Simulation summary

Q: What does GGA-PBEsol give for Na3MnCPO7 in P21/m (+1.6% uniaxial strain along [010])?
A: The magnetic moment is 0.38 Bohr magnetons per atom.

Q: What does r²SCAN give for B2 CoFe in Pm-3m?
A: The magnetic moment is 2.39 Bohr magnetons per atom.
In experiments on it, the saturation moment per atom is 2.42 μB (ordered alloy).

Task: estimate the GGA-PBE result for monoclinic AlBiFe2O6 in C2/m (remark: not the ground state).
Answer: magnetic moment 0.55 Bohr magnetons per atom

Task: estimate the r²SCAN result for Mn3SnSeO8 in Fdd2.
Answer: magnetic moment 0.00 Bohr magnetons per atom

Task: estimate the r²SCAN+rVV10 result for BiVTe4 in P-6m2.
Answer: magnetic moment 0.19 Bohr magnetons per atom

Task: estimate the GGA-PBEsol result for hexagonal BaSrV2O6 in P-6m2.
Answer: magnetic moment 0.04 Bohr magnetons per atom

Q: What does LDA (VWN) give for tetragonal FePt2Ni9 in P4/mmm (+3% biaxial strain in (110), no Poisson relaxation)?
A: The magnetic moment is 0.76 Bohr magnetons per atom.

Task: estimate the r²SCAN result for cubic FeCoNi2 in Fm-3m.
Answer: magnetic moment 1.58 Bohr magnetons per atom

Q: What does r²SCAN give for tetragonal K2FeAs2O7 in P-42_1m?
A: The magnetic moment is 0.00 Bohr magnetons per atom.

Q: What does GGA-PBEsol give for hexagonal Sc2CuS3Se in P-6m2?
A: The magnetic moment is 0.00 Bohr magnetons per atom.

Task: estimate the LDA+U result for monoclinic MnBi2Se4 in C2/m.
Answer: magnetic moment 0.71 Bohr magnetons per atom

Q: What does GGA-PBE give for hexagonal ordered W0.5Mo0.5Co3 in P-6m2 (+1% uniaxial strain parallel to [11-20])?
A: The magnetic moment is 0.23 Bohr magnetons per atom.

Q: What does r²SCAN give for orthorhombic CaZrMn2Co2 in Imm2 (remark: doubtful: it relaxed to a cell whose proportions differ from the given one's by over 8%)?
A: The magnetic moment is 1.30 Bohr magnetons per atom.

Q: What does GGA-PBEsol give for Mn3Ru3Sn2 in P4mm?
A: The magnetic moment is 1.05 Bohr magnetons per atom.

Task: estimate the GGA-PBE result for rhombohedral CrCo3Si4 in R3.
Answer: magnetic moment 0.11 Bohr magnetons per atom

Task: estimate the GGA-PBE result for FeAg7As4 in C2/c.
Answer: magnetic moment 0.26 Bohr magnetons per atom

Task: estimate the GGA-PBEsol result for MnNiAl2 in P4/mmm.
Answer: magnetic moment 0.25 Bohr magnetons per atom
Measurements on Ni0.5Mn0.5Al (alloy, Pm-3m) find a saturation moment per atom of 0.385 μB (4 K, vibrating sample magnetometry).

Q: What does GGA-PBE give for tetragonal Ba2HfVO6 in P4/mmm?
A: The magnetic moment is 0.10 Bohr magnetons per atom.

Task: estimate the DFT-LDA result for orthorhombic PdPt2Ni in Pmmm (-3.6% uniaxial strain parallel to [010]).
Answer: magnetic moment 0.00 Bohr magnetons per atom

Task: estimate the PBE+U result for CaEu2Al3Si3 in P63/mmc.
Answer: magnetic moment 1.59 Bohr magnetons per atom

Q: What does BLYP give for a 2D sheet of MgCuClBr3?
A: The magnetic moment is 0.14 Bohr magnetons per atom.

Q: What does r²SCAN give for rhombohedral Co5SbO8 in R-3m?
A: The magnetic moment is 0.15 Bohr magnetons per atom.

Task: estimate the GGA-PBE result for orthorhombic Mn2FeNi5 in Pmmm.
Answer: magnetic moment 1.34 Bohr magnetons per atom

Task: estimate the r²SCAN result for H2CoO2 in P-3m1 (-1.5% biaxial strain in the (0001) plane, other dimensions held).
Answer: magnetic moment 0.60 Bohr magnetons per atom

Q: What does GGA-PBEsol give for orthorhombic HfV3O8 in Cmmm?
A: The magnetic moment is 0.25 Bohr magnetons per atom.

Task: estimate the PBE+U result for tetragonal Na6Mn2O5 in P4_2/mnm.
Answer: magnetic moment 0.00 Bohr magnetons per atom

Q: What does GGA-PBE give for tetragonal DyBi2O4I in P4/mmm?
A: The magnetic moment is 0.62 Bohr magnetons per atom.

Q: What does r²SCAN give for Heusler FeCo2Ge (under an applied pressure of 10 GPa)?
A: The magnetic moment is 1.49 Bohr magnetons per atom.
When FeCo2Ge (L2_1, Fm-3m) at ambient pressure is measured, the saturation moment per atom is 1.43 μB.

Task: estimate the r²SCAN result for monoclinic Ag2CrF5 in C2/c.
Answer: magnetic moment 0.00 Bohr magnetons per atom

Q: What does GGA-PBEsol give for orthorhombic SrRuO3 in Imma?
A: The magnetic moment is 0.36 Bohr magnetons per atom.
Measurements on SrRuO3 (orthorhombic perovskite, Pnma) find a saturation moment per atom of 0.32 μB (single crystal, magnetization).

Q: What does GGA-PBEsol give for La2CoSiO6 in P4/mmm (on the lattice of La2CoTiO6) (remark: doubtful)?
A: The magnetic moment is 0.17 Bohr magnetons per atom.

Task: estimate the WC result for CsCl-type CoSi in Pm-3m (under an applied pressure of 1.5 GPa).
Answer: magnetic moment 0.23 Bohr magnetons per atom